Calculated properties

DFT (LDA) run on TaMoCN (Cm, #8), on the lattice of TaNbCN finished: density of states at the Fermi level = 0.149 states/eV per atom
DFT (r2SCAN) run on VWC2 (P3m1), on the lattice of TaWC2 finished: density of states at the Fermi level = 0.687 states/eV per atom, mean Fermi velocity = 3.158 10⁵ m/s
BLYP run on PdPtGeSi (Pm, #6), on the lattice of NiPtGeSi finished: density of states at the Fermi level = 0.230 states/eV per atom
DFT-PBEsol run on Ti2AgCu (P4mm, #99) finished: density of states at the Fermi level = 0.615 states/eV per atom, mean Fermi velocity = 3.778 10⁵ m/s
DFT (r2SCAN) run on rock-salt TiN (Fm-3m) finished: density of states at the Fermi level = 0.415 states/eV per atom, mean Fermi velocity = 7.276 10⁵ m/s
PBE+D3 run on AlGaSe2Te (R3m, #160) finished: density of states at the Fermi level = 0.265 states/eV per atom
DFT-PBEsol run on RhSn (P63/mmc, #194) finished: density of states at the Fermi level = 0.421 states/eV per atom, mean Fermi velocity = 6.967 10⁵ m/s
DFT (LDA) run on WReS2Se2 (P3m1, #156) finished: density of states at the Fermi level = 0.549 states/eV per atom
DFT-PBE run on Pb2CGe (P-4m2) finished: density of states at the Fermi level = 0.310 states/eV per atom, mean Fermi velocity = 3.944 10⁵ m/s
DFT-PBEsol run on SrSc2NbO6 (R32, #155), at 1.5 GPa finished: density of states at the Fermi level = 0.586 states/eV per atom
SCAN run on InSb (Immm, #71) finished: density of states at the Fermi level = 0.399 states/eV per atom, mean Fermi velocity = 12.23 10⁵ m/s
DFT-PBE run on GeSb (P4/mmm, #123) finished: density of states at the Fermi level = 0.527 states/eV per atom, mean Fermi velocity = 11.78 10⁵ m/s
RPBE run on HfZr3N4 (P4/mmm), +2.4% biaxial strain in the (001) plane, other dimensions held finished: density of states at the Fermi level = 0.327 states/eV per atom
revPBE run on Ni2AgSn (Fm-3m, #225), +1.6% biaxial strain in the (111) plane finished: density of states at the Fermi level = 0.606 states/eV per atom, mean Fermi velocity = 5.908 10⁵ m/s
vdW-DF run on TiMoSe4 (P-6m2, #187), at 6 GPa finished: density of states at the Fermi level = 0.223 states/eV per atom
DFT-PBEsol run on SiPb (Fm-3m) finished: density of states at the Fermi level = 0.580 states/eV per atom, mean Fermi velocity = 13.52 10⁵ m/s
DFT-PBE run on CuFe7C2 (P4/mmm, #123), -1.5% biaxial strain in the (001) plane, other dimensions held finished: density of states at the Fermi level = 0.526 states/eV per atom, spin polarisation near the Fermi level = -24.70 %, largest spin moment on one atom = 2.892 μB
DFT (LDA) run on CsRbFe4As4 (Cmmm, #65) finished: density of states at the Fermi level = 0.948 states/eV per atom, spin polarisation near the Fermi level = -73.90 %, largest spin moment on one atom = 1.008 μB
LDA+SOC run on GaInN2 (P4/mmm) finished: density of states at the Fermi level = 0.150 states/eV per atom, mean Fermi velocity = 3.028 10⁵ m/s
r2SCAN+SOC run on Al2PBi (R-3m, #166) finished: density of states at the Fermi level = 0.381 states/eV per atom, mean Fermi velocity = 9.293 10⁵ m/s
DFT-PBE run on FeCoZnSi (F-43m), at 6 GPa finished: density of states at the Fermi level = 1.190 states/eV per atom, mean Fermi velocity = 2.132 10⁵ m/s, spin polarisation near the Fermi level = -70.72 %, largest spin moment on one atom = 2.419 μB
DFT-PBEsol run on FePt3B4 (Pm, #6) finished: density of states at the Fermi level = 0.357 states/eV per atom, spin polarisation near the Fermi level = 0.94 %, largest spin moment on one atom = 0.766 μB
DFT-PBEsol run on LiVSe2 (R-3m, #166), at 6 GPa finished: density of states at the Fermi level = 1.296 states/eV per atom, mean Fermi velocity = 0.976 10⁵ m/s, spin polarisation near the Fermi level = 95.57 %, largest spin moment on one atom = 1.784 μB
DFT-PBE run on TiGe2 (Immm, #71) finished: density of states at the Fermi level = 0.606 states/eV per atom, mean Fermi velocity = 5.660 10⁵ m/s
rVV10 run on MoNbTe4 (P-6m2) finished: density of states at the Fermi level = 0.649 states/eV per atom
WC run on Ni (Fm-3m) finished: density of states at the Fermi level = 1.672 states/eV per atom, mean Fermi velocity = 2.915 10⁵ m/s, spin polarisation near the Fermi level = -80.31 %, largest spin moment on one atom = 0.656 μB; vs measured: ordered moment 0.62 μB (for Ni, neutron scattering)
DFT (LDA) run on hexagonal TiB2 finished: density of states at the Fermi level = 0.131 states/eV per atom, shear modulus (Hill average) = 277.9 GPa, Young's modulus (Hill average) = 626.6 GPa, elastic constant C11 = 699.6 GPa, elastic constant C12 = 79.42 GPa, elastic constant C13 = 122.5 GPa; vs measured: shear modulus 241 GPa (ceramic, ultrasonic velocity), Young's modulus 548 GPa (polycrystal, 98.9% dense, micro-indentation at 3 N), C11 690 GPa (hexagonal, single crystal, 298 K), C12 48 GPa (single crystal, dynamic resonance), C13 95.25 GPa (single crystal, 300 K)
WC run on GeTe (P63/mmc, #194) finished: density of states at the Fermi level = 0.142 states/eV per atom
LAK run on SbO2 (Fm-3m, #225), at 16 GPa finished: density of states at the Fermi level = 0.412 states/eV per atom, mean Fermi velocity = 4.365 10⁵ m/s
rVV10 run on NbSiC2 (P-4m2, #115) finished: density of states at the Fermi level = 0.672 states/eV per atom, mean Fermi velocity = 3.375 10⁵ m/s
DFT-PBEsol run on LaNbC2 (R-3m, #166) finished: density of states at the Fermi level = 0.258 states/eV per atom, mean Fermi velocity = 4.467 10⁵ m/s
AM05 run on CoNi3Al4 (R3, #146) finished: density of states at the Fermi level = 0.680 states/eV per atom